First-principles data

According to MACE-MPA-0 (machine-learned potential), Be1 S1 Te4 Zn4 (I-4) has a volume per atom of 26.3 A^3/atom.
According to DFT (r2SCAN), D03 Fe₃Ge (remark: doubtful) has a volume per atom of 11.9 A^3/atom. In the lab, Fe3Ge (P63/mmc) shows a volume of 12.21 Å³/atom (diffraction).
According to hybrid DFT (HSE06), Ag1 Cd1 Na1 S4 Sn1 (I-4) has an average electron effective mass of 0.23 m_e.
According to r²SCAN+D4, LiHS (lithium hydrosulfide) (Ama2) has a heat of formation of -0.91 eV atom⁻¹. Measurements on LiHS (phase not stated) find a formation enthalpy of -254.4 kJ/mol.
According to DFT-PBEsol, ordered GeS₀.₂Se₀.₆Te₀.₂ (R3m) ((0001)-plane biaxial strain: +0.5%) (remark: without LO-TO splitting) has an ω_max(Γ) of 232 1/cm.
At the hybrid DFT (HSE06) level, Cu1 Mg3 Sc4 (P4/mmm) shows a DOS near EF (about ±0.2 eV) of 0.648 states/eV per atom.
According to DFT (r2SCAN), ordered Sn₀.₂Si₀.₈C (I-4) has a bulk modulus B of 207 GPa.
At the hybrid DFT (HSE06) level, SnSi5C6 (P1) shows a heat of formation of 0.39 eV atom⁻¹.
At the hybrid DFT (HSE06) level, Ru2 Zn1 Zr1 (P4/mmm) shows a bulk modulus B of 196 GPa.
According to DFT-PBEsol, Al1 As3 In2 (Cm) has a volume per atom of 21.8 A^3/atom.
At the mBEEF level, B2 Mn2 Pt1 (Cmmm) shows a volume per atom of 10.3 A^3/atom.
According to DFT (r2SCAN), C3 Ge1 Zr2 (P3m1) (remark: without LO-TO splitting) has an ω_max(Γ) of 715 1/cm.
According to DFT-PBEsol, Co1 Cr1 Mn1 Si1 (F-43m) (remark: doubtful) has an a of 5.594 Å, a ρ of 7.360 g/cm3 and a mean NN distance of 2.422 Å.
According to DFT-PBEsol, C1 Sc6 Sn2 (Fm-3m) has a DOS near EF (about ±0.2 eV) of 1.007 states/eV per atom, a polycrystalline shear modulus in the Voigt-Reuss-Hill approximation of 50.41 GPa, a VRH-averaged elastic modulus E of 125.5 GPa, an elastic stiffness constant C11 of 130.8 GPa, an elastic stiffness constant C12 of 57.80 GPa and an elastic stiffness constant C44 of 62.60 GPa.
According to DD-r²SCANH, La1 Lu1 O8 V2 (I-4m2) (+1% biaxial strain parallel to (001), zero out-of-plane strain) has a calculated energy band gap of 5.57 eV.
According to DFT-PBEsol, ordered In₀.₂₅Al₀.₇₅P₀.₂₅As₀.₇₅ (Pmm2) has a lowest optical-branch frequency at the BZ center (negative for an imaginary mode) of 56.17 1/cm.
At the DFT-PBEsol level, C2 N1 Zr3 (I4/mmm) shows a bulk modulus B of 249 GPa.
According to DSH, ordered Mg₀.₅Zn₀.₅Se₀.₅Te₀.₅ (Cc) has a calculated energy band gap of 3.20 eV.
According to DFT-PBEsol, monoclinic CaSi₂O₅ has a volume per atom of 10.1 A^3/atom. Measurements on it find a volume of 10.00 Å³/atom (diffraction).
At the PET-OMat-S (machine-learned potential) level, As2 K1 Ta1 (I-42d) (+1.6% biaxial strain parallel to (001), zero out-of-plane strain) (remark: without LO-TO splitting) shows an ω_max(Γ) of 283 1/cm.
At the mBEEF level, C1 N2 Ta2 Ti1 (P3m1) (in the TiW₂CN₂ lattice) shows a DOS near EF (about ±0.2 eV) of 0.408 states/eV per atom, a spin polarisation in the vicinity of the Fermi level of 22.34 % and a largest atomic spin magnetic moment of 0.498 μ_B.
According to DFT (LDA), Ga2 Mn1 Ru3 (P-3m1) (in the MnNi₃Ga₂ lattice) has a magnetic moment of 0.39 μB/atom.
According to hybrid DFT (HSE06), In4SnS3 (I4/mmm) has a calculated energy band gap of 0.00 eV.
According to hybrid DFT (HSE06), Al2 As7 Ga2 In3 (R3m) (in the In₃Ga₂Al₂P₇ lattice) has a calculated energy band gap of 1.33 eV.